KO4Cl (P4_2/nmc, no. 137) by DFT-LDA => calculated minimum vertical band gap 5.399 eV [experimental value: KO4Cl (Pnma): band gap 6.0 eV (approximate value)]
V2Hf2C3 (R3m) by MACE-MPA-0 (machine-learned potential) (remark: without LO-TO splitting) => highest optical phonon frequency at Γ 607 cm⁻¹
CrMn2Pd (Fm-3m, no. 225) by r²SCAN => crystallographic density Dx 7.155 g/cm³, average nearest-neighbour interatomic distance 2.724 Å, cell length a 6.292 Å, average distance from the Pd site to its 8 nearest neighbors 2.724 Å
PbZn7S7Se (P3m1, no. 156) by SCAN => median energy of optical transitions 5.984 eV
wurtzite boron phosphide, +4.5% [1-100]/[11-20] shear strain by PBE0-1/3 => calculated bandgap energy 2.42 eV [experimental value: unstrained BP (F-43m): band gap 2.0 eV (298 K)]
Co5PtPdNi3 (Amm2, no. 38) by r²SCAN => calculated bandgap energy 0.00 eV
Mo2W2S7Te (P3m1, no. 156), uniaxial [11-20] strain of -0.8% by rev-vdW-DF2 => volume per atom 18.7 A^3/atom
Ta3NbO10 (P1, no. 1), uniaxial [100] strain of -1.5% by GGA-PBEsol => strain energy 1.370 meV/atom, σ (uniaxial, tension positive) -2.266 GPa
Ti4RuCo4Ni (P4/mmm, no. 123), +1.5% biaxial strain parallel to (001) by PET-OMat-S (machine-learned potential) => volume per atom 13.2 A^3/atom
germanium(IV) fluoride (GeF4) (C2/c, no. 15) by rev-vdW-DF2 => ΔEf -2.32 eV/atom
Li2MoO4 (Fd-3m) by B3PW91 => volume per atom 10.9 A^3/atom [experimental value: Li2MoO4 (R-3): volume 13.49 Å³/atom (150 K, diffraction)]
C7H5BrO2 (P2_1, no. 4) by r2SCAN+rVV10 => hole effective mass (harmonic mean over directions) 2.292 m_0